DFT results

1. CdPb₃S₄ (R-3m): HSE06 computed Eg 1.15 eV
2. BiCaF₅ (C2/c): PET-MAD-S 1.6+D3(BJ) (machine-learned potential) formation enthalpy -3.30 eV atom⁻¹
3. WNb5 (C2/m): PET-OMat-S (machine-learned potential) (remark: without LO-TO splitting) top zone-centre optical mode 211 cm⁻¹
4. NaLi3H4Se4 (C2): optB88-vdW hole conductivity effective mass (directional harmonic mean) 0.930 m_e
5. Al₂TeSe₄ (I4/m), at 0.5 GPa: r2SCAN V/N 26.2 Å3/atom
6. ZnSrCs₂I₂Br₄ (I4/mmm): PBEsol (remark: without LO-TO splitting) top zone-centre optical mode 165 cm⁻¹
7. In3AlAs3Sb (Pmm2): SCAN computed minimum direct band gap 0.222 eV
8. PbHfSe3 (P-1): optPBE-vdW V/N 28.9 Å3/atom
9. seleninyl difluoride (SeOF₂) (P1): HSE06+D3(BJ) V/N 17.5 Å3/atom [lab value: SeOF2 (Pca21): volume 16.44 Å³/atom (diffraction)]
10. CdAgLaP₂ (P3m1): PBEsol me* 0.34 m_e
11. ThCs₂Rb₂O₄ (C2/m): AM05 (remark: doubtful) hole conductivity effective mass (directional harmonic mean) 2.340 m_e
12. spinel MgV2O4 (Fd-3m): LDA (VWN) (remark: not the ground state) total magnetic moment per atom 0.50 μB per atom
13. D022 Pd₃Nb, under biaxial strain of -1.5% in the (110) plane, other dimensions fixed: r2SCAN+SOC mean density of states in a window of roughly ±0.2 eV centred on EF 0.437 states/eV per atom, mean Fermi velocity ⟨vF⟩ 4.844 10⁵ m/s, strain energy Es 11.28 meV/atom, ⟨σ∥⟩ (tension positive) -8.242 GPa
14. YLaAg (Cmcm): HSE03+SOC computed Eg 0.00 eV
15. AlGaIn₂As₄ (P-4m2), at the lattice parameters of In₂GaAlSb₄: r2SCAN mean NN distance 2.720 Å, mean As-site bond distance (CN = 4) 2.754 Å
16. L10 PdNi: EAM (force field) single-crystal elastic constant C44 79.19 GPa, Poisson's ratio (Hill) 0.356, longitudinal sound velocity vl (polycrystalline) 4.601 km s⁻¹, transverse wave speed cT in a polycrystalline solid 2.176 km s⁻¹, θD from elastic constants 309.0 K
17. ScFeCo2C (P4/mmm): PBEsol+DMFT maximum PM-phase persistent d-shell moment 0.502 Bohr magnetons, maximum equal-time d-shell moment 1.761 Bohr magnetons, effective mass enhancement 1.802
18. Ga3NPSb (P3m1), +2.25% shear strain between [0001] and [11-20]: MGGAC mean density of states in a window of roughly ±0.2 eV centred on EF 0.129 states/eV per atom
19. wurtzite zinc telluride (P6₃mc), under +3.6% shear between [1-100] and [11-20]: PBEsol strain energy Es 2.650 meV/atom, shear stress component 0.841 GPa
20. AlPS4 (I-4): PBEsol me* 0.73 m_e
21. BaRbSbCl₆ (P312): HSE06+BSE binding energy Eb of the lowest-energy direct exciton 1.290 eV, E_opt (first bright exciton) 3.211 eV, n_BSE(589 nm) 1.981
22. ScYN₂ (Pmmn): N12 bulk modulus 188 GPa
23. HfSi₂GeO₈ (Cmm2): PBEsol static dielectric constant 33.8
24. ScNa₂O₆Br (R-3), at the lattice parameters of Na₂ScO₆I: MACE-MPA-0 (machine-learned potential) (remark: without LO-TO splitting) top zone-centre optical mode 624 cm⁻¹